Calculated properties

With r2SCAN, we obtain for Mg6CdO7 (R-3m) a crystal density of 4.487 g/cm3, a mean nearest-neighbor separation of 2.122 Å, an a of 3.012 Å, a c of 52.32 Å and a mean distance d$_{avg}$ of the 6 nearest atoms from the Cd site of 2.321 Å.
Calculations on TaMo$_{5}$ (Cmmm) (+2% biaxial strain in the (001) plane) with r2SCAN yield a D(E) averaged from about 0.2 eV below to about 0.2 eV above E$_{F}$ of 0.491 states/eV per atom and an average in-plane stress (tensile positive) of 7.644 GPa.
Calculations on In$_{6}$GaAs$_{3}$Sb$_{4}$ (Cm) (at 2 GPa) with PBEsol yield an average volume per atom of 29.7 A^3/atom.
With PET-OMat-S (machine-learned potential), we obtain for Nb$_{2}$Rh (I4/mcm) an elastic stiffness constant C$_{44}$ of 34.69 GPa, a Poisson's ratio (Voigt–Reuss–Hill average) of 0.410, a longitudinal sound speed in the polycrystalline material of 5.140 km/s, an isotropic aggregate V$_{S}$ of 2.009 km/s and a Debye characteristic temperature from elastic data of 261.6 K.
With rVV10, we obtain for Td-tungsten(IV) selenide an average volume per atom of 22.0 A^3/atom. As measured, WSe2 (P63/mmc) has a volume of 20.15 Å³/atom (diffraction).
Calculations on Sn$_{7}$Ge$_{4}$Si (P3m1) with MACE-MPA-0 (machine-learned potential) yield a Hill shear modulus of 15.34 GPa, a Young's modulus E in the Hill approximation of 41.48 GPa, an elastic stiffness constant C$_{11}$ of 67.51 GPa, an elastic stiffness constant C$_{12}$ of 36.35 GPa, an elastic stiffness constant C$_{13}$ of 33.00 GPa and an elastic stiffness constant C$_{33}$ of 82.92 GPa.
Calculations on Sc$_{2}$InN$_{3}$ (Immm) with PBEsol (remark: without LO-TO splitting) yield a highest Γ-point phonon frequency of 547 1/cm.
Calculations on CsNaTe (P$\bar{6}$m2) with r2SCAN yield a crystal density of 3.620 g/cm3, a mean nearest-neighbor separation of 3.375 Å, an a of 5.236 Å, a c of 5.478 Å and a mean distance d$_{avg}$ of the 3 nearest atoms from the Te site of 3.023 Å.
Calculations on ScGaAl$_{2}$N$_{4}$ (Pmm2) with PBEsol yield a static ε$_{r}$ of 10.4.
Calculations on Hg$_{2}$Zn$_{3}$Se$_{4}$Te (R3m) (+1% biaxial strain in the (0001) plane) with PBEsol (remark: without LO-TO splitting) yield a highest Γ-point phonon frequency of 223 1/cm.
With PBEsol, we obtain for V$_{3}$Mo$_{3}$Ge$_{2}$Si (P$\bar{6}$2m) a min. optical phonon freq. at Γ (imag. as negative) of 96.36 1/cm, a basal-plane ρ$_{e}$-ph at 300 K of 183.8 μΩ-cm, a phonon contribution to the c-axis resistivity at 300 K of 55.33 μΩ-cm, an electron-phonon coupling strength λ of 0.522 and an electron mean free path at 300 K of 2.450 nm.
With CHGNet 0.3.0 (machine-learned potential), we obtain for ScMnAsO (P4/nmm) (+0.5% biaxial strain in the (001) plane) (remark: without LO-TO splitting) a highest Γ-point phonon frequency of 472 1/cm.
With r2SCAN, we obtain for Hf$_{3}$C$_{2}$F (P$\bar{3}$m1) an average volume per atom of 13.3 A^3/atom.
Calculations on ordered Sc$_{0.5}$In$_{0.5}$N (R3m) with MACE-MPA-0 (machine-learned potential) yield an enthalpy of formation of -0.78 eV atom⁻¹.
With PBEsol, we obtain for CuAlSO (P2/m) an average volume per atom of 13.0 A^3/atom.
With r2SCAN+D3(BJ)-ATM, we obtain for vanadium aluminium carbide MAX phase (-2% uniaxial strain along [11-20]) a D(E) averaged from about 0.2 eV below to about 0.2 eV above E$_{F}$ of 0.521 states/eV per atom, an energy difference ΔE with respect to the unstrained lattice of 4.911 meV per atom and a uniaxial normal stress (compression negative) of -6.679 GPa.
With PBEsol, we obtain for SrPbSO$_{6}$ (P312) a static ε$_{r}$ of 15.2.
With PET-OMat-S (machine-learned potential), we obtain for LaYRu$_{2}$Ge$_{2}$Si$_{4}$ (Amm2) an enthalpy of formation of -0.64 eV atom⁻¹.
With LDA, we obtain for MgRhPdZn (F$\bar{4}$3m) an elastic stiffness constant C$_{44}$ of 96.48 GPa, a Poisson's ratio (Voigt–Reuss–Hill average) of 0.307, a longitudinal sound speed in the polycrystalline material of 5.364 km/s, an isotropic aggregate V$_{S}$ of 2.832 km/s and a Debye characteristic temperature from elastic data of 395.3 K.
With HSE06+D3(BJ), we obtain for Zr2SSeTe2 (#156) (on the lattice of Mo2SSeTe2) a calculated VBM–CBM gap of 0.00 eV.
With r2SCAN, we obtain for ordered Hf$_{0.5}$Ti$_{0.5}$Ag (P4mm) a D(E) averaged from about 0.2 eV below to about 0.2 eV above E$_{F}$ of 0.553 states/eV per atom and a mean magnitude of the group velocity on the Fermi surface of 4.259 10⁵ m/s.
With LDA, we obtain for TaNb2Mo2Rh (I4mm) (at 8 GPa) a calculated VBM–CBM gap of 0.00 eV.
Calculations on Mg$_{2}$Cd (C2/c) with PBEsol yield an enthalpy of formation of -0.08 eV atom⁻¹.
Calculations on TaSn3S5Se3 (Pm) with optB88-vdW yield an average volume per atom of 24.9 A^3/atom.